rSCAN gives cesium tetrafluoromanganate(II) (I4/mmm, tetragonal) a largest local spin magnetic moment μ_spin of 4.611 μ_B.
hybrid DFT (HSE06) gives Ba2 Mo3 O8 (C2/m, monoclinic) a largest local spin magnetic moment μ_spin of 1.874 μ_B.
SOGGA gives CsMnFeCl6 (P312) (remark: not the ground state; doubtful: the smearing may have much effect on the result) a largest local spin magnetic moment μ_spin of 4.326 μ_B.
HSEsol gives Ba3 Cl2 O5 Tb2 (I4/mmm, tetragonal) (-1.2% biaxial strain in the (110) plane) a largest local spin magnetic moment μ_spin of 5.848 μ_B.
DFT (LDA) predicts that Ba1 Cu3 O4 (Cmmm, orthorhombic) (+2.25% uniaxial strain along [001], other dimensions held) (remark: doubtful) has a largest local spin magnetic moment μ_spin of 0.000 μ_B.
optB88-vdW predicts that nickel chlorostannate (R-3, rhombohedral) has a largest local spin magnetic moment μ_spin of 1.382 μ_B.
HISS predicts that plutonium trifluoride (P6_3/mmc, hexagonal) has a largest local spin magnetic moment μ_spin of 4.468 μ_B.
HSE06+D3(BJ) gives C7H7Cl2CuN7 (P-1, triclinic) a largest local spin magnetic moment μ_spin of 0.693 μ_B.
PBE+U predicts that Gd2 In1 Ru1 (P6_3cm, hexagonal) has a largest local spin magnetic moment μ_spin of 6.980 μ_B.
DFT (r2SCAN) gives Pd2MnGa (Fm-3m) (on the lattice of Co2MnGa) a largest local spin magnetic moment μ_spin of 3.702 μ_B.
DFT (r2SCAN) predicts that chromium diarsenide (Pnn2, orthorhombic) (at 7.5 GPa) has a largest local spin magnetic moment μ_spin of 2.631 μ_B.
DFT (LDA) predicts that CsGdSeS (P2/m) has a largest local spin magnetic moment μ_spin of 6.907 μ_B.
HSE12s predicts that Ba1 La1 Mn2 S5 (P4/mmm, tetragonal) (+1.5% biaxial strain in the (001) plane) has a largest local spin magnetic moment μ_spin of 4.318 μ_B.
PBEsol+SOC predicts that Co1 Ir5 Si3 (I-4m2, tetragonal) (remark: doubtful) has a largest local spin magnetic moment μ_spin of 0.235 μ_B.
LC-ωPBE predicts that Ca2CuF8 (C2/m) (+3% biaxial strain in the (010) plane) has a largest local spin magnetic moment μ_spin of 0.542 μ_B.
hybrid DFT (HSE06) gives Ag1 Fe2 Ga1 Te4 (P1, triclinic) (remark: not the ground state) a largest local spin magnetic moment μ_spin of 3.542 μ_B.
DFT (LDA) gives Fe1 Pd1 Se4 (C2/m, monoclinic) (spins parallel) a largest local spin magnetic moment μ_spin of 1.257 μ_B.
TASK predicts that Cl6 K2 Li1 Ti1 (P-3m1, trigonal) has a largest local spin magnetic moment μ_spin of 0.939 μ_B.
hybrid DFT (HSE06) gives Ba1 Ir1 O6 Pt1 (P312, trigonal) (+1% biaxial strain in the (0001) plane) a largest local spin magnetic moment μ_spin of 1.466 μ_B, an energy relative to the unstrained structure of 2.043 meV per atom and an average in-plane stress (σxx + σyy)/2 (tensile > 0) of 2.300 GPa.
DFT (r2SCAN) predicts that Br6 Cs2 Np1 (Fm-3m, cubic) (remark: doubtful: the cell isn't fully relaxed) has a largest local spin magnetic moment μ_spin of 3.199 μ_B.
Experiment gives C2 Mn1 N2 S2 (C2/m) an ordered moment of 4.02 μB (for Mn, at 1.5 K, by neutron diffraction, on a powder). LDA+U predicts that C2 Mn1 N2 S2 (C2/m, monoclinic) (spins up-up-down) has a largest local spin magnetic moment μ_spin of 4.483 μ_B and an energy difference ΔE with respect to the FM-initialised solution of -28.89 meV per Mn atom.
Experimentally, La2NiO4 (Cmce) has an ordered moment of 1.7 μB (for Ni, roughly, by neutron diffraction). DFT (r2SCAN) predicts that LTO La2NiO4 has a largest local spin magnetic moment μ_spin of 1.668 μ_B.
hybrid DFT (HSE06) gives As2 Cu3 O8 (P-1, triclinic) (remark: not the ground state) a largest local spin magnetic moment μ_spin of 0.788 μ_B.
hybrid DFT (HSE06) gives Mn1 Na2 S4 Sn1 (I-4, tetragonal) (on the lattice of Na2MnSnSe4) a largest local spin magnetic moment μ_spin of 4.446 μ_B and a median photon energy hν for optical transitions of 6.534 eV.